First-principles data

CoFeNi6 in Cmmm | PBEsol | density: 9.216 g/cm3 | average nearest-neighbour interatomic distance: 2.453 Å | lattice constant a: 6.968 Å | unit-cell edge length b: 13.89 Å | length of lattice vector c: 3.477 Å | ⟨dNN⟩ (Co site, 12-fold coordination): 2.456 Å
zinc-blende indium phosphide, (110)-plane biaxial strain: +2.4% | PBE | density: 4.454 g/cm3 | average nearest-neighbour interatomic distance: 2.591 Å | shortest bond length from In to its first coordination sphere: 2.591 Å | maximum first-shell bond length around indium: 2.618 Å | perpendicular strain ε⊥ along the (110) normal: -1.421 % [experiment: unstrained InP (zincblende, F-43m): density = 4810 kg/m³ (298 K)]
lithium fluoride in Fm-3m | PBE | density: 2.575 g/cm3 | average nearest-neighbour interatomic distance: 2.030 Å | lattice constant a: 4.059 Å | ⟨dNN⟩ (F site, 6-fold coordination): 2.030 Å [experiment: density = 2.6 g/cm³ (single crystal, 293 K), a = 4.025 Å (rock salt)]
Ba2 Ce1 O6 Ru1 in Fm-3m | PBEsol | density: 6.896 g/cm3 | average nearest-neighbour interatomic distance: 2.199 Å | lattice constant a: 8.384 Å | ⟨dNN⟩ (Ce site, 6-fold coordination): 2.214 Å
4H-zinc sulfide in P63mc, P63mc (form 2) before relaxation | PBEsol | density: 4.204 g/cm3 | average nearest-neighbour interatomic distance: 2.320 Å | lattice constant a: 3.787 Å | length of lattice vector c: 12.40 Å | shortest interatomic distance involving Zn: 2.319 Å [experiment: a = 3.81, c = 12.45 Å (4H); ZnS (2H, P63mc): density = 4.101 g/cm³]
In1 N3 Sc1 Y1 in Cmcm | PBE | density: 6.100 g/cm3 | average nearest-neighbour interatomic distance: 2.286 Å | lattice constant a: 4.739 Å | unit-cell edge length b: 14.07 Å | length of lattice vector c: 4.748 Å
Li4RuIrO6 in C2 | PBE | density: 6.263 g/cm3 | average nearest-neighbour interatomic distance: 2.049 Å | lattice constant a: 5.113 Å | unit-cell edge length b: 8.841 Å | length of lattice vector c: 5.182 Å | angle between the a and c axes of the conventional cell: 109.2 degrees
cubic Laves phase LaNi2 | PBE | density: 8.488 g/cm3 | average nearest-neighbour interatomic distance: 2.757 Å | lattice constant a: 7.375 Å | ⟨dNN⟩ (La site, 16-fold coordination): 3.091 Å [experiment: a = 7.353 Å (diffraction)]
B2 PtAl | PBEsol | density: 12.90 g/cm3 | average nearest-neighbour interatomic distance: 2.648 Å | lattice constant a: 3.058 Å | ⟨dNN⟩ (Pt site, 8-fold coordination): 2.648 Å [experiment: PtAl (P213): density = 12.8 g/cm³ (X-ray)]
O6 Sn1 Ti1 Yb2 in P4/mmm | PBEsol | density: 8.557 g/cm3 | average nearest-neighbour interatomic distance: 2.069 Å | lattice constant a: 3.899 Å | length of lattice vector c: 7.772 Å | ⟨dNN⟩ (Yb site, 12-fold coordination): 2.755 Å
half-Heusler lithium zinc arsenide in F-43m | PBE | density: 4.591 g/cm3 | average nearest-neighbour interatomic distance: 2.586 Å | lattice constant a: 5.972 Å | ⟨dNN⟩ (As site, 8-fold coordination): 2.586 Å [experiment: density = 4.58 g/cm³ (zincblende), a = 5.924 Å (fluorite)]
ordered HfSn0.5Ge0.5O4 in C2/m | PBEsol | density: 8.900 g/cm3 | average nearest-neighbour interatomic distance: 2.026 Å | lattice constant a: 12.46 Å | unit-cell edge length b: 3.435 Å | length of lattice vector c: 5.959 Å | angle between the a and c axes of the conventional cell: 98.27 degrees